Simulation summary

* AgAuAl2O4 (C2): rev-vdW-DF2 volume 17 Å³ per atom
* LuSbO3 (R3m, no. 160): TASK (remark: doubtful) hole mass (harmonic mean over directions) 2.085 m_e
* NiMnF6 (R-3, no. 148): HSE06 hybrid DFT magnetic moment 0.6 μB per atom; vs experiment: saturation moment per atom = 0.569 μB (LiSbF6 type, 4.2 K, magnetization vs 1/H)
* AsBi3Se2Te4 (Imm2, no. 44): r2SCAN meta-GGA formation energy 0.0 eV per atom
* SnIn2ZnAs4 (I-42m, no. 121): PET-OMat-S (machine-learned potential) bulk modulus 50 GPa
* Zn3Mg4O7 (R-3m, no. 166), R-3m configuration, 29% heteroatomic pairs: r2SCAN meta-GGA density 5.077 g/cm³, mean distance to the nearest neighbour 2.106 Å, lattice constant a 2.993 Å, lattice constant c 51.26 Å
* C7H5Br2NO2 (P-1, no. 2), -3% [001] uniaxial strain: r2SCAN+rVV10 (remark: doubtful) electron effective mass 5.65 electron masses
* VWSSe3 (P3m1, no. 156): r2SCAN+rVV10 formation energy -0.6 eV per atom
* V2ZrS (Cmcm, no. 63): HSE06 hybrid DFT density of states within about 0.2 eV of the Fermi level 0.375 states/eV per atom, shear modulus (Hill average) 117.3 GPa, Young's modulus (Hill average) 290.6 GPa, Poisson's ratio (Hill average) 0.239, longitudinal speed of sound in a polycrystal 7.284 km/s, transverse speed of sound in a polycrystal 4.266 km/s
* Ag3Sc (P4/nmm, no. 129): r2SCAN meta-GGA density 8.078 g/cm³, mean distance to the nearest neighbour 2.870 Å, lattice constant a 3.471 Å, lattice constant c 12.58 Å, mean distance from the Sc site to its 12 nearest neighbours 3.162 Å
* Pt2BaB2 (I4/mmm, no. 139): vdW-DF-cx density of states within about 0.2 eV of the Fermi level 0.271 states/eV per atom
* AgSbTe2 (Amm2, no. 38): SevenNet-l3i5 (machine-learned potential) volume 29 Å³ per atom; vs experiment: AgSbTe2 (P4/mmm): volume = 27.91 Å³/atom (293 K, diffraction)